Simulation summary

NbSn2 (Fddd, orthorhombic) (-0.8% equibiaxial strain in (001)) was studied in PET-OMat-S (machine-learned potential), where its volume equals 23 Å^3/atom. When unstrained NbSn2 (Fddd) is measured, the volume is 22.12 Å³/atom (diffraction).

Within HSE06 hybrid DFT, Ag2CdGeTe3S (P1) (P1 order with 67% unlike pairs) is found to have a volume of 30 Å^3/atom.

Within DFT (PBEsol), PdPt3In4 (Im-3m, cubic) (+0.75% uniaxial deformation along [110]) is found to have a volume of 17 Å^3/atom.

Within SevenNet-0 (machine-learned potential), Ti4Al3 (P6/mmm, hexagonal) (+2% uniaxial deformation along [11-20]) is found to have a volume of 17 Å^3/atom.

Within r2SCAN meta-GGA, Sc2WMo (P4mm, tetragonal) is found to have a volume of 20 Å^3/atom.

Within r2SCAN meta-GGA, Rb2Al2BiAsH2 (Pm) (-0.8% uniaxial strain along [010]) is found to have a volume of 26 Å^3/atom.

Al2TeS (P4/mmm) was studied in PET-OMat-S (machine-learned potential), where its volume equals 22 Å^3/atom.

Within PET-OMAD-S (machine-learned potential), B3Al4As6Sb (Imm2) is found to have a volume of 19 Å^3/atom.

Within SevenNet-l3i5 (machine-learned potential), W5Cu (P4/mmm, tetragonal) is found to have a volume of 16 Å^3/atom.

Within MS1, Mg6NiGa2 (P-62m, hexagonal) is found to have a volume of 19 Å^3/atom.

Within r2SCAN meta-GGA, UIr2Ge2 (I4/mmm, tetragonal) (+2% equibiaxial strain in (001)) (remark: not the ground state) is found to have a volume of 18 Å^3/atom.

α-KrF2 (I4/mmm, tetragonal) (under an applied pressure of 1 GPa) was studied in r2SCAN+D3(BJ), where its volume equals 17 Å^3/atom.

Within PET-OMAD-S+D3(BJ) (machine-learned potential), SrIn2O4 (Ama2, orthorhombic) (-0.75% equibiaxial strain in (001)) is found to have a volume of 17 Å^3/atom. Experiment gives unstrained SrIn2O4 (Pnma) a volume of 13.10 Å³/atom (diffraction).

B2Cl3I3 (P-6, hexagonal) (under an applied pressure of 1.5 GPa) was studied in rev-vdW-DF2, where its volume equals 30 Å^3/atom.

B2 WMo (+2% equibiaxial strain in (001)) was studied in optB88-vdW, where its volume equals 16 Å^3/atom.

Mg2Pt5P2 (P4/mmm, tetragonal) was studied in MS-B86bl, where its volume equals 15 Å^3/atom.

Within OFR2, PbTa7O9 (P4/mmm, tetragonal) is found to have a volume of 13 Å^3/atom.

PbZn2O3 (Immm, orthorhombic) was studied in HSE06 hybrid DFT, where its volume equals 13 Å^3/atom.

Within DFT (PBEsol), Ru7Cu (Fm-3m) is found to have a volume of 13 Å^3/atom.

Within PET-OMAD-S (machine-learned potential), Zr3Ti3C2N4 (Pmm2) (+2.4% uniaxial strain along [010]) is found to have a volume of 11 Å^3/atom.

B1 BaO was studied in PBE0, where its volume equals 21 Å^3/atom.

Within DFT (PBEsol), YCo2B2 (I4/mmm, tetragonal) is found to have a volume of 11 Å^3/atom. Experimentally, it has a volume of 11.84 Å³/atom (diffraction).

Ta3NbO6 (P-1, triclinic) (-1.2% uniaxial deformation along [100]) was studied in PET-OMAD-S (machine-learned potential), where its volume equals 13 Å^3/atom.

BiSe2 (R-3m, rhombohedral) was studied in rVV10, where its volume equals 29 Å^3/atom.